compound, space group, case, theory, remark, calculated band-gap energy [eV], experiment
tetragonal PbTiO3, P4mm, -, rev-vdW-DF2, -, 1.74, -
ZrPtSe2Te2, -, sheet, DFT (PBEsol), -, 0.18, -
CrTaN2, P4/mmm, spins ferromagnetic, WC, -, 0.00, -
Bi5AsSe3Te3, P3m1, "(0001) biaxial strain, ε = +3%", PBE+D3(BJ), doubtful: the gap is so narrow that the bands may be crossed or inverted, 0.13, -
InGa3As2Sb2, P3m1, -, HSEsol, -, 0.00, -
Hf4PtS8TeSe, -, sheet, HSE06@PBE, "doubtful: the k-points may have missed a band edge, or a crossing of bands", 0.67, -
Sn2GeSiO8, Cmm2, "(010) biaxial strain, ε = +1.5%", DFT (PBE), -, 0.89, -
SnBiSbSe4, R3m, +2% axial strain along [0001] at fixed cross-section, DFT (PBEsol), -, 0.00, -
TiReSi, P-62m, +1% axial strain in the [0001] direction, DFT (PBE), -, 0.00, -
NaCl-type MgTe, -, -, GW (G₀W₀@PBEsol), -, 1.20, MgTe (phase not stated): band gap 3.49 eV
4H-SiC, -, "(0001) biaxial strain, ε = -2.4%", PBE0, -, 3.91, "unstrained SiC (4H polytype, P63mc): band gap 3.26 eV"
wurtzite AlN, -, "(0001) biaxial strain, ε = +1%", DFT (r2SCAN), -, 4.67, "unstrained AlN (wurtzite, P63mc): band gap 6.2 eV (300 K, direct)"
BaPbMn2O6, P-6m2, -, DFT (LDA), -, 0.00, -
CuIn5Se8, P-42m, "(001) biaxial strain, ε = +1%", DFT (PBEsol), doubtful: the gap is so narrow that the bands may be crossed or inverted, 0.13, CuIn5Se8 (P-42m): band gap 1.32 eV (film)
titanite-type MnSi2O5, -, "AFM, alternating (001) planes", PBE0, -, 5.90, -
HfTiO4, R-3m, -, vdW-DF-cx, -, 1.49, "HfTiO4 (orthorhombic, Pbcn): optical gap 3.42 eV (film, annealed, indirect allowed transition, XPS Hf:Ti 0.38:0.62, optical absorption)"